DFT results

With evGW0 from r2SCAN, we obtain for monoclinic Zn3Mo2O9 (P2_1/m, #11) a minimum vertical QP gap in eigenvalue-only self-consistent GW with fixed W (evGW0) of 6.01 eV. Calculations on orthorhombic perovskite BaTiO3 with evGW0 from r2SCAN yield a minimum vertical QP gap in eigenvalue-only self-consistent GW with fixed W (evGW0) of 4.87 eV. Experiment gives BaTiO3 (tetragonal, P4mm) a smallest direct gap of 3.13 eV (single crystal, 298 K, from k^2 extrapolation, optical absorption edge). With evGW0 from r2SCAN, we obtain for tetragonal K2ZnGeTe4 (I-42m, #121) a minimum vertical QP gap in eigenvalue-only self-consistent GW with fixed W (evGW0) of 1.85 eV. Calculations on triclinic LiAg23S8F8 (P1, #1) with evGW0 from r2SCAN yield a minimum vertical QP gap in eigenvalue-only self-consistent GW with fixed W (evGW0) of 1.85 eV. Calculations on β-ZrNCl with evGW0 from r2SCAN yield a minimum vertical QP gap in eigenvalue-only self-consistent GW with fixed W (evGW0) of 3.56 eV. In experiments on it, the smallest direct gap is 3.4 eV (at an unstated temperature, by optical absorption). Calculations on triclinic Cd3(BO3)2 (P-1, #2) with evGW0 from r2SCAN yield a minimum vertical QP gap in eigenvalue-only self-consistent GW with fixed W (evGW0) of 4.55 eV. Calculations on tetragonal CdBe4Te5 (I-4m2, #119) with evGW0 from r2SCAN yield a minimum vertical QP gap in eigenvalue-only self-consistent GW with fixed W (evGW0) of 3.01 eV. With evGW0 from r2SCAN, we obtain for tetragonal Al2SiTe (I-42d, #122) a minimum vertical QP gap in eigenvalue-only self-consistent GW with fixed W (evGW0) of 1.91 eV. With evGW0 from r2SCAN, we obtain for Sr3Ga3Ge2TaO14 (P321) a minimum vertical QP gap in eigenvalue-only self-consistent GW with fixed W (evGW0) of 6.53 eV. With evGW0 from r2SCAN, we obtain for monoclinic CoSi3P3 (P2_1, #4) a minimum vertical QP gap in eigenvalue-only self-consistent GW with fixed W (evGW0) of 1.75 eV. When it is measured, the smallest direct gap is 1.63 eV (powder, diffuse reflectance). Calculations on orthorhombic La(CN2)F (Cmcm, #63) with evGW0 from r2SCAN yield a minimum vertical QP gap in eigenvalue-only self-consistent GW with fixed W (evGW0) of 5.87 eV. Calculations on orthorhombic CaY2S4 (Pnma, #62) with evGW0 from r2SCAN yield a minimum vertical QP gap in eigenvalue-only self-consistent GW with fixed W (evGW0) of 3.55 eV. Calculations on monoclinic AsS2 (P2_1, #4) with evGW0 from r2SCAN yield a minimum vertical QP gap in eigenvalue-only self-consistent GW with fixed W (evGW0) of 2.51 eV. With evGW0 from r2SCAN, we obtain for monoclinic CdC4N2H4Cl2 (C2/m, #12) a minimum vertical QP gap in eigenvalue-only self-consistent GW with fixed W (evGW0) of 5.92 eV.